- Ga3Al5P2As6 [R3m], In substituting for Al (site 4 of 5), 1 in 15: HISS calculated maximum bandgap in the neighbourhood of the Fermi energy 2.039 eV, calculated energy gap between occupied and unoccupied states 2.039 eV
- B₄P₂AsSb [R3m]: r2SCAN+D3(BJ)-ATM calculated maximum bandgap in the neighbourhood of the Fermi energy 0.487 eV, calculated energy gap between occupied and unoccupied states 0.487 eV
- MgCd2ZnTe4 [P1], In substituting for Mg, 1 in 4: GGA-PBEsol calculated maximum bandgap in the neighbourhood of the Fermi energy 0.865 eV, calculated energy gap between occupied and unoccupied states 0.000 eV
- TeO3 [R-3c], Ti substituting for Te, 1 in 8: HSE calculated maximum bandgap in the neighbourhood of the Fermi energy 2.227 eV, calculated energy gap between occupied and unoccupied states 0.447 eV, net spin magnetic moment per cell 2 μ_B, largest local spin magnetic moment μ_spin 0.267 μ_B; vs lab value: undoped TeO3 (VF3-type rhombohedral (phase I, beta-TeO3), R-3c): band gap = 3.25 eV (powder)